Calculated properties

LuMgN5O15 [P1] / HSE / theoretical band gap: 5.71 eV
Zn3BaO4 [I4/mcm] / r²SCAN / theoretical band gap: 2.02 eV
Au2BaS2 [I41/amd] / r²SCAN / theoretical band gap: 1.90 eV; vs experimental value: band gap 2.49 eV
ScLiO2 [I41/amd] / HSE / theoretical band gap: 5.76 eV
AsSe2 [P-1] / HSE / theoretical band gap: 1.64 eV
SeI2O6 [C2/c] / HSE / theoretical band gap: 3.05 eV
AlScSiO5 [Pmma] / r²SCAN / theoretical band gap: 3.01 eV
MgBi2O6 [P42/mnm] / r²SCAN / theoretical band gap: 0.08 eV; vs experimental value: band gap 1.61 eV (trirutile)
Li5Cd4In2VS12 [P-4] / HSE / theoretical band gap: 1.62 eV
Ga4O5 [P21] / r²SCAN / theoretical band gap: 3.04 eV
ZrAs2Se5 [P21/m] / r2SCAN+rVV10 / theoretical band gap: 0.47 eV
TiNF [P3m1] / HSE / theoretical band gap: 4.21 eV
tetragonal beta-Bi2O3 / G0W0 with spin-orbit coupling / theoretical band gap: 2.77 eV; vs experimental value: band gap 2.58 eV (β, indirect)
PtO2 [Pnma], spin polarisation off / r²SCAN / theoretical band gap: 1.23 eV; vs experimental value: PtO2 (P-3m1): band gap 1.3 eV (film, optical)
HgSrSb2O7 [Imma] / DD-r2SCANH with spin-orbit coupling / theoretical band gap: 3.56 eV
BN [P63mc] / GW (G0W0 from r2SCAN) / theoretical band gap: 7.79 eV; vs experimental value: BN (phase not stated): band gap 6.0 eV (indirect)